GGA-PBEsol gives SrSc2ZrO6 (P4/mmm) a mass per unit volume of 4.855 g/cm³, a mean nearest-neighbor separation of 2.126 angstrom, a lattice parameter a of 3.921 angstrom, a cell parameter along the c axis of 8.116 angstrom and a mean bond length between the Zr site and its 12 nearest neighbours of 2.608 angstrom.

Measurements on unstrained Ni3Pb2Se2 (R-3m) find a volume of 18.59 Å³/atom (diffraction). GGA-PBE gives shandite-type Ni3Pb2Se2 (R-3m) (+0.75% biaxial strain in the (10-10) plane) a mean atomic volume of 20.0 Å³/atom.